Compound & observed & Method & Result \\
\hline
monoclinic chromium(II) sulfide & CrS (P63/mmc): volume 14.81 Å³/atom (diffraction) & revTPSS & volume 15.1 Å³ per atom \\
fcc copper & a = 3.6 Å (fcc, 298 K) & BLYP & lattice constant a 3.702 Å \\